Task: estimate the RPBE result for hexagonal Pr3MgBi5 in No. 193 (compare: mixture) (remark: 4f levels left out).
Answer: RPBE equilibrium volume 31.44 Å3/atom and RPBE enthalpy of formation ΔHf at 0 K -0.622 eV atom⁻¹

Experimentally, Mg(OH)2 (P-3m1) has a formation enthalpy of -908.3 kJ/mol. Experimentally, Mg(OH)2 (P-3m1) has a volume of 8.20 Å³/atom (diffraction).
Task: estimate the RPBE result for orthorhombic Mg(OH)2 (magnesium hydroxide) in No. 43 (compare: structure).
Answer: RPBE equilibrium volume 8.29 Å3/atom and RPBE enthalpy of formation ΔHf at 0 K -1.535 eV atom⁻¹

Measurements on ScNi2Ga (Fm-3m) find a volume of 13.67 Å³/atom (diffraction).
Task: estimate the RPBE result for Heusler ScNi2Ga (compare: mixture).
Answer: RPBE equilibrium volume 14.27 Å3/atom and RPBE enthalpy of formation ΔHf at 0 K -0.541 eV atom⁻¹

Q: What does RPBE give for tetragonal ZrCuSiP in No. 129 (compare: mixture)?
A: The RPBE equilibrium volume is 15.64 Å3/atom and the RPBE enthalpy of formation ΔHf at 0 K is -0.700 eV atom⁻¹.

Task: estimate the RPBE result for Cs2RbCaF5 in Pmm2 (compare: mixture).
Answer: RPBE equilibrium volume 25.30 Å3/atom and RPBE enthalpy of formation ΔHf at 0 K -2.989 eV atom⁻¹

Q: What does RPBE give for HgTi4TaF4 in R3m (compare: mixture)?
A: The RPBE equilibrium volume is 19.19 Å3/atom and the RPBE enthalpy of formation ΔHf at 0 K is -1.689 eV atom⁻¹.

As measured, ScAs (Fm-3m) has a volume of 20.39 Å³/atom (diffraction) and a formation enthalpy of -65.2 kcal/mol (NaCl structure).
Q: What does RPBE give for rock-salt scandium arsenide in No. 225 (compare: elements)?
A: The RPBE equilibrium volume is 21.21 Å3/atom and the RPBE enthalpy of formation ΔHf at 0 K is -1.309 eV atom⁻¹.

Q: What does RPBE give for orthorhombic Cs3Ag2O4 in No. 63 (compare: mixture)?
A: The RPBE equilibrium volume is 25.84 Å3/atom, the RPBE enthalpy of formation ΔHf at 0 K is -0.655 eV atom⁻¹ and the maximum local magnetic moment (RPBE) is 0.30 μ_B.

Q: What does RPBE give for rhombohedral NaAlS2 in No. 166 (compare: structure)?
A: The RPBE equilibrium volume is 18.90 Å3/atom and the RPBE enthalpy of formation ΔHf at 0 K is -1.109 eV atom⁻¹.

As measured, LaVO4 (P21/c) has a volume of 13.90 Å³/atom (293 K, diffraction).
Task: estimate the RPBE result for tetragonal lanthanum vanadate in No. 141 (compare: elements).
Answer: RPBE equilibrium volume 15.95 Å3/atom and RPBE enthalpy of formation ΔHf at 0 K -2.935 eV atom⁻¹